Computed values

- Sr4Mg3CoF16 (Cm): r²SCAN total magnetic moment per atom 0.12 μB/atom
- Cd₄S₃Te (P3m1), -3.6% biaxial strain in the (0001) plane: GGA-PBEsol cell volume per atom 25.9 Å³ per atom
- CdHgO₂ (P3m1): PET-OMat-S (machine-learned potential) cell volume per atom 17.9 Å³ per atom; vs experiment: CdHgO2 (C2/m): volume = 15.04 Å³/atom (diffraction)
- SrPbRu₂O₆ (I4̄2m), +1% biaxial strain in the (110) plane: GGA-PBE calculated VBM–CBM gap 0.00 eV
- Ga4Al3P7 (R3m), -1% biaxial strain in the (0001) plane: GFN1-xTB (tight binding) cell volume per atom 21.7 Å³ per atom
- Cd₃SeTe₂ (P3m1), -0.5% uniaxial strain along [1-100]: PBE0@PBE calculated VBM–CBM gap 1.59 eV
- NiCuSn3 (P3m1): GGA-PBE near-Fermi-level density of states (DOS, window half-width ≈ 0.2 eV) 0.492 states/eV per atom, intraband plasma frequency ω_p (isotropic average) 6.942 eV, intraband plasma energy for polarisation parallel to the basal plane 6.803 eV, bare c-axis plasma frequency ω_p,c 7.214 eV, direction-averaged ρλ 9.511 10⁻¹⁶ Ω m², ρλ figure of merit for basal-plane transport 9.662 10⁻¹⁶ Ω m²
- Cs₃RbClI₃ (R3̄m): MACE-MPA-0 (machine-learned potential) incompressibility 11 GPa
- Na2CoGaO4 (P-3m1): GGA-PBEsol hole effective mass (harmonic mean over directions) 7.045 mₑ
- GaSe, sheet: GGA-PBEsol calculated smallest valence-to-conduction band gap at the same k-point 2.204 eV
- Fe (Fm3̄m): LDA cell volume per atom 9.7 Å³ per atom; vs experiment: Fe (Im-3m): volume = 11.64 Å³/atom (10 K, diffraction)
- YGaN₂ (R3̄m): GGA-PBE (remark: doubtful: the cell is unstable against strain in DFT) C11 295.0 GPa, C12 134.2 GPa, C13 85.80 GPa, C33 325.2 GPa, C44 53.17 GPa
- Ru₂CoNiSi₈ (Cm): GGA-PBEsol cell volume per atom 13.6 Å³ per atom
- HfTiO₄ (P2₁/c), -2% uniaxial strain along [100]: GGA-PBEsol calculated VBM–CBM gap 2.23 eV; vs experiment: HfTiO4 (orthorhombic, Pbcn): optical gap = 3.42 eV (nanostructure, nanocrystalline sputtered film, allowed indirect transition, optical transmission)
- K₂AuBi (F4̄3m): PET-MAD-S 1.6 (machine-learned potential) heat of formation -0.29 eV per atom
- TiPtSe4 (P-3m1), +2% biaxial strain in the (0001) plane, other dimensions held: LDA near-Fermi-level density of states (DOS, window half-width ≈ 0.2 eV) 0.314 states/eV per atom